Simulation summary

CaTiH4 (R-3m) by HISS -> density of states within about 0.2 eV of the Fermi energy 0.154 states/eV per atom, G$_{VRH}$ 61.82 GPa, E$_{VRH}$ 150.3 GPa, elastic stiffness coefficient c$_{11}$ 160.5 GPa, elastic stiffness coefficient c$_{12}$ 51.32 GPa, elastic stiffness coefficient c$_{13}$ 42.70 GPa
W (Im-3m), -1.5% uniaxial strain along [111] by rSCAN -> density of states within about 0.2 eV of the Fermi energy 0.442 states/eV per atom, Fermi velocity averaged over the Fermi surface 8.273 10⁵ m/s
Ru$_{4}$TaNb$_{3}$ (P4/mmm, #123) by LDA -> density of states within about 0.2 eV of the Fermi energy 0.900 states/eV per atom
Co$_{6}$SiGe$_{3}$ (Cm, #8), -1.2% uniaxial strain along [001] by r2SCAN (remark: doubtful: the average over energy may be far from the value at the Fermi level itself, and can even change the other way) -> density of states within about 0.2 eV of the Fermi energy 0.385 states/eV per atom
Rh$_{3}$Ti$_{2}$Y$_{2}$ (R$\bar{3}$m, #166) by r2SCAN -> density of states within about 0.2 eV of the Fermi energy 0.576 states/eV per atom
Al$_{3}$Np (Pm$\bar{3}$m, #221), +4.5% uniaxial strain along [110] by LDA+SOC (remark: not the ground state) -> density of states within about 0.2 eV of the Fermi energy 1.401 states/eV per atom, maximum spin magnetic moment on a single atom 2.921 μ_B, max. abs. orbital moment on a single atom 3.064 μ_B [lab value: Al3Np (Pm-3m): ordered moment = 1.3 μB (for Np, roughly, at a low temperature, by neutron diffraction and Mössbauer spectroscopy, on a polycrystal)]
SbBi$_{3}$ (Im$\bar{3}$m, #229) by LAK -> density of states within about 0.2 eV of the Fermi energy 0.574 states/eV per atom
Zr$_{4}$N$_{3}$ (Cmmm, #65), on the lattice of Ti4N3 by r2SCAN-L -> density of states within about 0.2 eV of the Fermi energy 0.395 states/eV per atom
Mg2In3 (R-3m), -4.5% biaxial strain in the (11-20) plane by TPSS -> density of states within about 0.2 eV of the Fermi energy 0.352 states/eV per atom
Ag$_{3}$Cu$_{3}$Ti$_{2}$ (Pmm2, #25) by OFR2 -> density of states within about 0.2 eV of the Fermi energy 0.702 states/eV per atom
CrPd2Ag (P4/mmm), at 16 GPa by PBEsol+SOC -> density of states within about 0.2 eV of the Fermi energy 0.734 states/eV per atom, maximum spin magnetic moment on a single atom 3.045 μ_B, max. abs. orbital moment on a single atom 0.014 μ_B
Ta2TiGe (Cmcm) by LDA+SOC -> density of states within about 0.2 eV of the Fermi energy 0.761 states/eV per atom
CrZr$_{4}$C$_{2}$N$_{3}$ (I4mm, #107) by PBEsol (remark: not the ground state) -> density of states within about 0.2 eV of the Fermi energy 0.434 states/eV per atom, spin polarization ratio near the Fermi energy 33.67 %, maximum spin magnetic moment on a single atom 1.868 μ_B
Ba2PdNiSb2 (P-6m2), +2.4% biaxial strain in the (0001) plane by PBEsol -> density of states within about 0.2 eV of the Fermi energy 0.972 states/eV per atom, spin polarization ratio near the Fermi energy -19.14 %, maximum spin magnetic moment on a single atom 0.297 μ_B, energy difference ΔE with respect to the unstrained lattice 13.68 meV/atom, direction-averaged in-plane stress σ$_{ip}$ (positive for tension) 3.073 GPa
Ni$_{7}$Rh (Fm$\bar{3}$m, #225) by WC -> density of states within about 0.2 eV of the Fermi energy 1.665 states/eV per atom, spin polarization ratio near the Fermi energy -64.02 %, maximum spin magnetic moment on a single atom 0.802 μ_B
Sn$_{2}$NiCoIn$_{2}$ (R3m, #160), -0.8% biaxial strain in the (11-20) plane by r2SCAN -> density of states within about 0.2 eV of the Fermi energy 0.540 states/eV per atom, energy difference ΔE with respect to the unstrained lattice 1.340 meV/atom, direction-averaged in-plane stress σ$_{ip}$ (positive for tension) -1.373 GPa
Sn$_{2}$Cd$_{2}$SeS$_{3}$ (I4/mmm, #139) by r2SCAN -> density of states within about 0.2 eV of the Fermi energy 0.157 states/eV per atom
δ-WN (P$\bar{6}$m2, #187) by r2SCAN -> density of states within about 0.2 eV of the Fermi energy 0.506 states/eV per atom, Fermi velocity averaged over the Fermi surface 7.217 10⁵ m/s, G$_{VRH}$ 180.2 GPa, E$_{VRH}$ 470.0 GPa, E − E(Pnma) 103.1 meV/atom, VRH Poisson's ratio 0.304 [lab value: WN (phase not stated): Young's modulus = 390 GPa (single crystal)]
PdY$_{2}$Si (P2$_{1}$/m, #11) by PBEsol -> density of states within about 0.2 eV of the Fermi energy 0.553 states/eV per atom
Ni$_{4}$Pt$_{4}$Mn (I4/mmm, #139) by HSE06 -> density of states within about 0.2 eV of the Fermi energy 0.437 states/eV per atom, spin polarization ratio near the Fermi energy -0.30 %, maximum spin magnetic moment on a single atom 4.268 μ_B
AuAlB$_{4}$ (P6/mmm, #191) by MS2 -> density of states within about 0.2 eV of the Fermi energy 0.128 states/eV per atom
In$_{5}$PAs$_{4}$ (I4/mmm, #139) by HSE06 -> density of states within about 0.2 eV of the Fermi energy 0.429 states/eV per atom
Ga$_{5}$Co$_{2}$Sr (Immm, #71) by PBEsol -> density of states within about 0.2 eV of the Fermi energy 0.585 states/eV per atom, G$_{VRH}$ 42.33 GPa, E$_{VRH}$ 106.9 GPa, VRH Poisson's ratio 0.262, longitudinal wave speed c$_{L}$ in a polycrystal 4.390 km s⁻¹, polycrystalline transverse sound velocity 2.491 km s⁻¹
PtV (Pm$\bar{3}$m, #221) by r2SCAN -> density of states within about 0.2 eV of the Fermi energy 1.246 states/eV per atom, Fermi velocity averaged over the Fermi surface 3.158 10⁵ m/s, spin polarization ratio near the Fermi energy 48.28 %, maximum spin magnetic moment on a single atom 2.133 μ_B
AlSe$_{2}$ (P$\bar{3}$m1, #164) by r2SCAN+rVV10 -> density of states within about 0.2 eV of the Fermi energy 0.622 states/eV per atom, Fermi velocity averaged over the Fermi surface 5.450 10⁵ m/s
Mn3Al2Si (Cmmm), on the lattice of Mn3Al2Ge by LDA (VWN) -> density of states within about 0.2 eV of the Fermi energy 0.610 states/eV per atom, spin polarization ratio near the Fermi energy -39.15 %, maximum spin magnetic moment on a single atom 2.076 μ_B
D022 NbAl3 (I4/mmm), -2% biaxial strain in the (110) plane by v2-sregTM -> density of states within about 0.2 eV of the Fermi energy 0.154 states/eV per atom, Fermi velocity averaged over the Fermi surface 2.869 10⁵ m/s
Pd$_{6}$MnNb (P4/mmm, #123), at 10 GPa by AM05 -> density of states within about 0.2 eV of the Fermi energy 0.336 states/eV per atom, spin polarization ratio near the Fermi energy 31.32 %, maximum spin magnetic moment on a single atom 3.879 μ_B
FeCr$_{2}$ (Fmmm, #69) by AM05 -> density of states within about 0.2 eV of the Fermi energy 0.877 states/eV per atom, Fermi velocity averaged over the Fermi surface 3.741 10⁵ m/s, spin polarization ratio near the Fermi energy 9.20 %, maximum spin magnetic moment on a single atom 1.854 μ_B
Sc3CrN (Pm-3m) by r2SCAN+SOC (remark: not the ground state) -> density of states within about 0.2 eV of the Fermi energy 0.522 states/eV per atom, maximum spin magnetic moment on a single atom 4.073 μ_B, max. abs. orbital moment on a single atom 0.016 μ_B
BiAgCa (P$\bar{6}$m2, #187), on the lattice of CaAgSb by LDA -> density of states within about 0.2 eV of the Fermi energy 0.301 states/eV per atom
AgInSeTe (R3m), -2.4% biaxial strain in the (0001) plane by HSE06 -> density of states within about 0.2 eV of the Fermi energy 0.161 states/eV per atom